Computed values

Cu2HgSiS4 (space group I-42m)
functional: hybrid DFT (HSE06)
calculated smallest direct gap: 1.59 eV

Sr8Bi4H2O (space group I4/mmm)
functional: hybrid DFT (HSE06)
calculated smallest direct gap: 1.54 eV

InGaSe3 (space group P61)
functional: hybrid DFT (HSE06)
calculated smallest direct gap: 2.33 eV

Mg2VO3 (space group I4/mmm)
functional: hybrid DFT (HSE06)
calculated smallest direct gap: 3.76 eV

K4MnCl6 (space group R-3c)
functional: hybrid DFT (HSE06)
calculated smallest direct gap: 5.55 eV

Ca2In2SeS4 (space group P-3m1)
functional: hybrid DFT (HSE06)
calculated smallest direct gap: 1.09 eV

K2PdS2 (space group Immm)
functional: r²SCAN+rVV10
calculated smallest direct gap: 1.85 eV

wurtzite BeTe
functional: HSE06+D3
calculated smallest direct gap: 3.67 eV
mass density: 5.34 g/cc
decomposition energy (negative if stable): 7 meV atom⁻¹
measured: BeTe (F-43m): density = 5.09 g/cm³; BeTe (zinc blende, F-43m): smallest direct gap = 4.1 eV (300 K, optical reflection)

Ag2TeO3 (space group P21/c)
functional: hybrid DFT (HSE06)
calculated smallest direct gap: 3.42 eV
mass density: 6.72 g/cc
decomposition energy (negative if stable): 41 meV atom⁻¹

La7Ta3W4O30 (space group P-1)
functional: hybrid DFT (HSE06)
calculated smallest direct gap: 5.03 eV
mass density: 7.82 g/cc
decomposition energy (negative if stable): 1 meV atom⁻¹

Sr2ZnSbP (space group Cmc21)
functional: hybrid DFT (HSE06)
calculated smallest direct gap: 1.42 eV

Ge4Te3S (space group R3m)
functional: DFT (r2SCAN)
calculated smallest direct gap: 0.89 eV

BaThN2 (space group P63/mmc)
functional: hybrid DFT (HSE06)
calculated smallest direct gap: 1.48 eV

CaAu2O4 (space group I41/a)
functional: DFT (r2SCAN)
calculated smallest direct gap: 2.05 eV

Cu2CdSiTe4 (space group Pmn21)
functional: r²SCAN+rVV10
calculated smallest direct gap: 0.84 eV

CaSi2O5 (space group Pbam)
functional: hybrid DFT (HSE06)
calculated smallest direct gap: 7.32 eV
mass density: 3.84 g/cc
decomposition energy (negative if stable): 165 meV atom⁻¹

chalcopyrite CdSnAs2 (space group I-42d)
functional: hybrid DFT (HSE06)
calculated smallest direct gap: 0.21 eV
measured: band gap = 0.26 eV

Na2ZnSe2 (space group Ibam)
functional: hybrid DFT (HSE06)
calculated smallest direct gap: 2.94 eV
measured: band gap = 2.9 eV (powder, diffuse reflectance)

stannite CuZn2InSe4
functional: hybrid DFT (HSE06)
calculated smallest direct gap: 1.48 eV

Sc3IrO6 (space group R-3)
functional: hybrid DFT (HSE06)
calculated smallest direct gap: 3.88 eV
calculated band-gap energy (incl. SOC): 3.70 eV
mass density: 6.03 g/cc
decomposition energy (negative if stable): 33 meV atom⁻¹

K2PtC2 (space group P-3m1)
functional: hybrid DFT (HSE06)
calculated smallest direct gap: 1.69 eV
mass density: 4.09 g/cc
decomposition energy (negative if stable): -27 meV atom⁻¹

AgInSiSe4 (space group I-4)
functional: r²SCAN+rVV10
calculated smallest direct gap: 1.74 eV

Sm2O2(CN2) (space group P-3m1)
functional: hybrid DFT (HSE06)
remark: 4f levels left out
calculated smallest direct gap: 5.05 eV

KHgP3O9 (space group P212121)
functional: r²SCANh
calculated smallest direct gap: 4.81 eV
mass density: 4.04 g/cc
decomposition energy (negative if stable): -14 meV atom⁻¹